First-principles data

1. Y3Co2Zn (space group P4/mmm): PBEsol+DMFT calculated electronic band gap 0.0 eV
2. Co2TaSi3 (space group No. 115): PBEsol+DMFT calculated electronic band gap 0.0 eV
3. A15 Ta3Au (space group No. 223), +1% biaxial strain parallel to (001), zero out-of-plane strain: HSE calculated electronic band gap 0.0 eV [experimental value: unstrained Ta3Au (A15, Pm-3n): band gap 0 eV (a metal, no gap)]
4. Sr6AgN (space group No. 12): HSE calculated electronic band gap 0.0 eV
5. CaB2C2 (space group No. 140): HSE calculated electronic band gap 1.0 eV
6. ordered Ga0.25Al0.75N (space group No. 160), ε_biax = -1% in the (0001) plane: GW (G0W0 from PBE) calculated electronic band gap 4.0 eV [experimental value: Ga0.25Al0.75N (alloy, wurtzite, P63mc): band gap 5.25 eV (film, 300 K, deep-UV photoluminescence)]
7. Na2TiCrS4 (space group No. 10), fixed Na2TiCrSe4 cell: r²SCAN (remark: doubtful: the gap is so narrow that the bands may be crossed or inverted) calculated electronic band gap 0.1 eV
8. ordered Ba0.5Sr0.5SnS2 (space group No. 10), fixed BaSrSn2Se4 cell: DD-r2SCANH calculated electronic band gap 2.2 eV
9. Rb2Zn2OSeS (space group Cm): DFT-LDA calculated electronic band gap 1.8 eV
10. ordered Mg0.25Cd0.5Hg0.25Se (space group No. 121): GLLB-SC calculated electronic band gap 1.6 eV
11. Ti4RuPd (space group No. 123), ε_biax = -3% in the (001) plane: r²SCAN calculated electronic band gap 0.0 eV
12. SrCaPtCu (space group F-43m): HSE calculated electronic band gap 0.0 eV